DFT results

Within PBEsol+D3, carbon diselenide (space group Pbcn, No. 60) (remark: doubtful) is found to have a me* of 1.41 m₀.
stannic oxide (space group P1, No. 1) was studied in rigid-ion Morse (force field), where its atomic volume equals 31.9 Å3/atom. In the lab, SnO2 (P42/mnm) shows a volume of 11.97 Å³/atom (diffraction).
Within SevenNet-0 (machine-learned potential), Sc₃Pt₂Ga (space group Immm, No. 71) (+0.5% biaxial strain parallel to (010)) is found to have a ΔE vs. the undeformed cell of 0.338 meV/atom and an average in-plane stress (tensile positive) of 0.549 GPa.
ReRu₂Sb (space group Fm3̄m, No. 225) (with the lattice vectors of MnRu₂Sb) was studied in r2SCAN meta-GGA (remark: doubtful), where its elastic constant C11 equals 287.6 GPa, its elastic constant C12 equals 316.3 GPa and its elastic constant C44 equals 156.9 GPa.
Within r2SCAN meta-GGA, HfPo (space group Fm-3m) is found to have an atomic volume of 27.1 Å3/atom. Experiment gives HfPo (P63/mmc) a volume of 23.95 Å³/atom (diffraction).
Within r2SCAN meta-GGA, W4Al3 (space group I4/mmm) is found to have an electronic DOS in a window of about ±0.2 eV centered on the Fermi energy of 0.444 states/eV per atom.
Hf2NbGeO8 (space group Cmmm) was studied in GGA-PBEsol (remark: doubtful: a missing or small moment may come from starting with too little spin, or none), where its electronic DOS in a window of about ±0.4 eV centered on the Fermi energy equals 0.122 states/eV per atom.
Zr3Ge (space group Pm-3n) was studied in optB88-vdW, where its electronic DOS in a window of about ±0.2 eV centered on the Fermi energy equals 1.358 states/eV per atom.